Simulation summary

[GGA-PBE] HgMoF3 in Pm-3m: maximum local magnetic moment = 1.73 Bohr magnetons, net magnetization = 0.00 T, energy advantage of parallel spin alignment over the best alternative arrangement = -160 meV per magnetic atom
[r2SCAN+rVV10] Hf(HPO3)2 in P-3: magnetic moment = 0.00 μB per atom
[HSE06 hybrid DFT] cubic Cs2SiF6 in Fm-3m, cubic: calculated bandgap = 9.33 eV
[r2SCAN meta-GGA] tetragonal YAsSe in P4/nmm, tetragonal: formation energy per atom = -1.64 eV/atom
[r2SCAN meta-GGA] tetragonal Ba2SiP4 in I-42d, tetragonal: volume = 26.1 Å3/atom
[r2SCAN meta-GGA] tetragonal ReO2 in I4/m, tetragonal: shear modulus = 85 GPa, Young's modulus E = 225 GPa
[GGA-PBE] tetragonal Li2BeS2 in P-4m2, tetragonal: K0 = 61 GPa
[r2SCAN+rVV10] monoclinic Ag2SnTe3 in C2/m, monoclinic: magnetic moment = 0.00 μB per atom
[PBE0] tetragonal Na2CaZrF8 in I-4, tetragonal: formation energy per atom = -3.65 eV/atom
[r2SCAN meta-GGA] Co8Al in R-3: magnetic moment = 1.64 μB per atom
[DD-r2SCANH with spin-orbit coupling] monoclinic BiHgO2I in C2/c, monoclinic: calculated bandgap = 2.54 eV
[HSE06 hybrid DFT] trigonal KAl(SO4)2 in P-3m1, trigonal: calculated bandgap = 7.81 eV
[r2SCAN meta-GGA] monoclinic BiCdS2Br in C2/m, monoclinic: volume = 25.4 Å3/atom; vs expt.: volume 24.94 Å³/atom (293 K, diffraction)
[r2SCAN meta-GGA] cubic Cs2TiI6: magnetic moment = 0.00 μB per atom
[r2SCAN meta-GGA] orthorhombic V2GaB in Cmcm, orthorhombic: volume = 11.5 Å3/atom
[r2SCAN linear response, Monte Carlo] CsRbFe2Te4 in Cm: Néel point calculated by the linear-response method = 229 K